Computed values

LaScTa2S8 (Cm, monoclinic); r2SCAN+rVV10; volume per atom 24 Å^3/atom
siderite (iron carbonate) (R-3c, rhombohedral); SevenNet-l3i5 (machine-learned potential) (remark: not the ground state); volume per atom 10 Å^3/atom [experimental value: volume = 9.75 Å³/atom (diffraction)]
wurtzite aluminum arsenide (P63mc, hexagonal); PBE; volume per atom 24 Å^3/atom [experimental value: AlAs (F-43m): volume = 22.67 Å³/atom (diffraction)]
Fe2PtPd (P4/mmm), no spin; PBEsol; volume per atom 12 Å^3/atom
Ni4Ag5Sn3 (P3m1); PBEsol; volume per atom 16 Å^3/atom
AgO (P42/mmc), +0.8% biaxial strain in the (001) plane; PET-OMAD-S (machine-learned potential); volume per atom 14 Å^3/atom [experimental value: unstrained AgO (C2/c): volume = 13.33 Å³/atom (diffraction)]
Al6N5As (P3m1); PBEsol; volume per atom 12 Å^3/atom
gallium antimonide, biaxially strained by +0.75% in the (110) plane; PBE; volume per atom 30 Å^3/atom